Calculated properties

formula  symmetry  case  theory  remark  result  measured
CoAu2SnIn  P3m1  -  PBEsol  -  density of states N(E) averaged over approximately EF ± 0.2 eV 0.691 states/eV per atom; spin polarisation near the Fermi level -47.62 %; maximum local spin moment 0.902 μ_B  -
TiNiGe  P-62m  -  PET-OMat-S (machine-learned potential)  -  wavenumber of the lowest-lying optical phonon at the Brillouin zone centre (negative if imaginary) 82.38 1/cm  -
CuMoSe4  P-1  -  PBEsol  -  cell volume per atom 19.9 Å^3/atom  -
SrScSb  I4/mmm, no. 139  -  r2SCAN  -  E_form -0.96 eV atom⁻¹  -
Mo2CoPt2CuAl2  P-4m2, no. 115  -  MACE-MPA-0 (machine-learned potential)  -  wavenumber of the lowest-lying optical phonon at the Brillouin zone centre (negative if imaginary) -107.2 1/cm  -
MgAg2SnS4  P-42m, no. 111  -  LDA  -  electron band mass 0.14 m0  -
Bi12HfO20  I23, no. 197  -  MACE-MPA-0 (machine-learned potential)  -  cell volume per atom 17.1 Å^3/atom  -
Ca2CdPSb  Cmc21  +1% uniaxial strain along [100]  HSE06  -  theoretical smallest direct gap 1.427 eV  -
LaNiO3  Imma  -  r2SCAN  -  cell volume per atom 11.1 Å^3/atom  LaNiO3 (R-3c): volume 11.25 Å³/atom (diffraction)
ordered Hf0.5Zr0.5IrCoIn  P-4m2, no. 115  (001) in-plane biaxial strain of -1.6%  HSE06  -  theoretical band gap 0.00 eV  -
Cs2H2SSe  P-1  -  HSE06  -  electron band mass 0.38 m0  -
Co3NiAl2  Cm  -  r2SCAN  doubtful  cell volume per atom 11.8 Å^3/atom  -
Ni3Sn4  C2/m, no. 12  strained +1.5% in shear between [001] and [010]  r2SCAN  -  density of states N(E) averaged over approximately EF ± 0.2 eV 0.388 states/eV per atom; elastic strain energy 0.755 meV per atom; shear stress σs 0.930 GPa  -
ordered MgZr0.5Ti0.5O3  R3, no. 146  (11-20) in-plane biaxial strain of -1.2%  HSE06  -  theoretical band gap 5.19 eV  -
AuSbS2  Pnma, no. 62  -  GW (G0W0 from PBE)  -  theoretical smallest direct gap 1.120 eV; median ħω of optical transitions 3.575 eV  -
MnFe7  I4/mmm, no. 139  -  MEAM (force field)  -  cell volume per atom 11.8 Å^3/atom  -